Computed values

| Compound | Symmetry | Case | Theory | Remark | Result | expt. |
|---|---|---|---|---|---|---|
| beta-manganese dioxide | P4₂/mnm | - | HSE06 | - | calculated minimum direct energy gap 1.770 eV; maximum site-projected spin moment 2.540 μB | band gap = 0.26 eV (powder), ordered moment = 2.34 μB (rutile, for Mn, neutron scattering) |
| As₄SnS₈ | F4̄3m | at 4.5 GPa | DD-r²SCANH | - | calculated minimum direct energy gap 1.992 eV; median photon energy hν for optical transitions 4.370 eV | - |
| Ga₄AlP₂As₃ | Imm2 | +1.2% biaxial strain in the (010) plane | r2SCAN | - | calculated minimum direct energy gap 1.398 eV | - |
| cadmium mercury oxide Cd₃Hg₅O₈ | P1 | - | HSE12s | - | calculated minimum direct energy gap 1.746 eV | - |
| SrGeV₂O₈ | P3̄ | - | MVS | - | calculated minimum direct energy gap 3.779 eV | - |
| cadmium mercury zinc sulfide Cd₃Hg₂ZnS₆ | P3m1 | - | HSEsol | - | calculated minimum direct energy gap 1.212 eV | - |
| C₁₆H₁₂N₈S₂ | P1̄ | - | HSE06+D3 | - | calculated minimum direct energy gap 2.896 eV | - |
| famatinite-type In₃GaAs₄ | - | +1.5% uniaxial strain along [001] | HSE06 | - | calculated minimum direct energy gap 0.481 eV | unstrained In3GaAs4 (alloy, F-43m): band gap = 0.57 eV (13 K, photoluminescence) |
| niobium vanadium oxide NbV₃O₁₀ | P1 | at 6 GPa | PBEsol | - | calculated minimum direct energy gap 1.289 eV | - |
| C5H5BrClN | Pca21 | at 2 GPa | HSE06+D3(BJ) | doubtful: the cell isn't fully relaxed | calculated minimum direct energy gap 3.972 eV; direction-averaged hole mass m_h (harmonic mean) 2.968 m₀ | - |
| tantalum dioxide | I4₁/a | +1.5% shear strain between [110] and [001] | HSE06 | - | calculated minimum direct energy gap 1.564 eV; E_strained − E_unstrained 0.880 meV per atom; shear stress component 1.580 GPa | TaO2 (P42/mnm): band gap = 0.3 eV (film, spectroscopic ellipsometry) |
| yttrium scandium thallium sulfide YScTl₂S₄ | P2/m | - | PBEsol | - | calculated minimum direct energy gap 0.999 eV | - |
| K2NiF4-type calcium orthogermanate | I4/mmm | +0.5% uniaxial strain along [110] | TPSS | - | calculated minimum direct energy gap 3.546 eV | - |
| Nb2MoWS6Se2 | P1 | -2% biaxial strain in the (001) plane | HSE06+D3(BJ) | doubtful | calculated minimum direct energy gap 0.413 eV | - |
| As₄Te₅ | P2₁/m | at 1 GPa | B3LYP | - | calculated minimum direct energy gap 1.749 eV | - |
| alpha-cristobalite SiO2 | P41212 | - | HSE06@PBE | - | calculated minimum direct energy gap 7.407 eV | SiO2 (P42/mnm): optical gap = 8.75 eV (single crystal, 290 K, optical absorption threshold) |
| Sn₂SSe₃ | Cm | on the lattice of Ge2SSe3 | LDA | - | calculated minimum direct energy gap 1.330 eV | - |
| silver indium aluminum selenide Ag₃InAl₂Se₆ | I2₁2₁2₁ | - | r2SCAN | - | calculated minimum direct energy gap 1.200 eV | - |
| WMoAs₂Br₂ | P3m1 | -1% biaxial strain in the (0001) plane | DSH | - | calculated minimum direct energy gap 1.389 eV | - |
| potassium gallium bromide KGaBr₆ | P1 | -3% uniaxial strain along [001], other dimensions held | r²SCANh | - | calculated minimum direct energy gap 3.198 eV | - |
| KNaBeGeCl₆ | R3 | - | DD-r²SCANH | - | calculated minimum direct energy gap 7.221 eV | - |
| SNF3 | Pnma | at 4 GPa | DD-PBE0 | - | calculated minimum direct energy gap 9.092 eV | - |
| beryllium iron silicide BeFeSi | I4mm | on the lattice of BeOsSi | HSE06 | - | calculated minimum direct energy gap 1.836 eV | - |
| α-bismuth oxide | P2₁/c | -1% uniaxial strain along [100] | GW (G0W0 from HSE06) | - | calculated minimum direct energy gap 3.848 eV | unstrained Bi2O3 (β, tetragonal, P-421c): band gap = 2.58 eV |